compound & space group & case & theory & result & experiment \\
\hline
ZnBe3O4 & I-42m, tetragonal & - & a hybrid's calculation of manganese's light (HSE06 ΔSCF on r2SCAN+U's structure, scaled to measurement) & Eem(Mn²⁺) 2.247 eV & - \\
MgCdZn2O4 & I-42m & - & DFT (r2SCAN) & net spin moment 0.0 μB per atom & - \\
stannite Cu2ZnSiTe4 & I-42m & - & HSEsol & calculated energy gap 1.1 eV & band gap 1.47 eV (stannite, 300 K, direct) \\
Na2PtSe2 & Cmc21 & - & optB86b-vdW & net spin moment 0.0 μB per atom & - \\
RbV4O8 & I4/m & - & DFT (r2SCAN) & calculated energy gap 0.0 eV & - \\
NaRhSe2(0001) surface & P-3m1, trigonal & - & r2SCAN+rVV10 & IP 2.2 eV & - \\
Nb2Fe3Al(21-30) surface & P63/mmc, hexagonal & - & DFT (r2SCAN) & γ_surf 2.6 J m-2 & - \\
Sr3SbP & P21/c, monoclinic & start: r²SCAN & G0W0@r2SCAN & minimum direct G0W0 band gap (r2SCAN starting point) 1.45 eV; G₀W₀/r²SCAN gap difference Eg(direct) − Eg(fundamental) 0.00 eV & - \\
BiGa32Al15O72 & P3, trigonal & - & DFT (r2SCAN) & volume per atom 9 Å3/atom & - \\
B13C2 & R-3m & (10-14) surface & DFT (r2SCAN) & γ_surf 2.7 J m-2 & - \\
Ta2TeS3 & Imm2, orthorhombic & - & DFT (r2SCAN) & shear modulus of elasticity 19 GPa; modulus of elasticity in tension 48 GPa & - \\
Ti47In16Sb & Cm, monoclinic & - & DFT (r2SCAN) & ΔEf -0.2 eV atom⁻¹ & - \\
NiTiTeO6(11-20) surface & P-31c, trigonal & on: anion & r2SCAN+U & energy of adsorption Ead of H bound to an anion -1.48 eV & - \\
ZrFeP & Pnma, orthorhombic & no spin & DFT (r2SCAN) & volume per atom 14 Å3/atom & - \\
In5Te6 & C2/m, monoclinic & - & r2SCAN+rVV10 & net spin moment 0.0 μB per atom & - \\
FeNiPt2 & P4/mmm, tetragonal & - & DFT (r2SCAN) & formation energy E_f of the most favorable swap defect between two different elements 0.45 eV & - \\